Simulation summary

According to DFT (r2SCAN), dicobalt carbide in #58 (-1.5% strain applied along the [100] axis) has a mean atomic volume of 9 Å^3/atom. As measured, unstrained Co2C (Pnnm) has a volume of 9.38 Å³/atom (diffraction).
According to PBEsol+SOC, GdSH in P-6m2 has an average electron effective mass of 0.73 mₑ.
According to hybrid DFT (HSE06), CoPt7 in #225 (non-spin-polarized) has a calculated E_gap of 0.0 eV.
At the SevenNet-0 (machine-learned potential) level, BaPdAuGa in #160 shows a C44 of 15.71 GPa, a Poisson's ratio from the Hill-averaged bulk and shear moduli of 0.357, a longitudinal sound speed in the polycrystalline material of 3.100 km/s, a transverse sound velocity vt of the polycrystalline aggregate of 1.460 km/s and a θD from the mean sound velocity of 166.8 K.
According to HISS, Ga2PAs in #8 has a calculated E_gap of 2.4 eV. In experiments on Ga2PAs (alloy, F-43m), the band gap is 2.0 eV (300 K).
At the rMGGAC level, layered perovskite Sr2MoO4 (+2% strain along the [001] axis, no transverse cell relaxation) shows a calculated E_gap of 0.0 eV. In the lab, unstrained Sr2MoO4 (I4/mmm) shows a band gap of 0 eV (a metal, no gap).
At the hybrid DFT (HSE06) level, GeSiC in Ima2 shows a mean atomic volume of 13 Å^3/atom.
According to vdW-DF2, Na3Li3Zn2NiO6 in P31m (remark: doubtful: the average over energy may be far from the value at the Fermi level itself, and can even change the other way) has a density of states within about 0.4 eV of the Fermi energy of 0.228 states/eV per atom.
At the DFT (r2SCAN) level, ScInS2 in #194 ((10-10) in-plane biaxial strain of -0.5%) shows a mean atomic volume of 22 Å^3/atom.
At the SCAN level, TiPd austenite (pressurized to 2.5 GPa) shows a density of states within about 0.2 eV of the Fermi energy of 1.343 states/eV per atom and an average electron speed at the Fermi level of 3.869 10⁵ m/s.
According to DFT (PBEsol), TiPdGe in #62 (+1% strain applied along the [001] axis) has a ΔE vs. the undeformed cell of 1.033 meV atom⁻¹ and a tension-positive uniaxial stress of 2.196 GPa.
According to hybrid DFT (HSE06), CdTe in R3m has a calculated E_gap of 1.5 eV. As measured, CdTe (F-43m) has a band gap of 1.56 eV (0 K).